Simulation summary

We ran PBE on W4MoCAs4 (space group P3m1) and found that its average volume per atom is 15.1 A^3/atom.

When MgHg2BeO4 (space group Pmmm, orthorhombic) (at p = 3 GPa) is calculated with PET-MAD-S 1.6 (machine-learned potential), the average volume per atom is 11.7 A^3/atom.

We ran PET-OMat-S (machine-learned potential) on Hf3Ti2Ga3 (space group P63/mcm, hexagonal) (-1.6% (0001) biaxial strain) and found that its average volume per atom is 17.9 A^3/atom.

We ran r2SCAN on KMnSb (space group P4/nmm) and found that its average volume per atom is 29.6 A^3/atom. When it is measured, the volume is 29.00 Å³/atom (diffraction).

We ran Stillinger-Weber (force field) on Zn3HgSeTe3 (space group R3m, rhombohedral) and found that its average volume per atom is 28.1 A^3/atom.

We ran PBE on IrZrP2 (space group P4/nmm, tetragonal) and found that its average volume per atom is 16.1 A^3/atom.

We ran r2SCAN on β-quartz silica (-2.4% (0001) biaxial strain) and found that its average volume per atom is 13.4 A^3/atom. Measurements on unstrained SiO2 (P6222) find a volume of 13.23 Å³/atom (diffraction).

We ran PBEsol on TaNbN2 (space group Pmm2, orthorhombic) and found that its average volume per atom is 10.7 A^3/atom.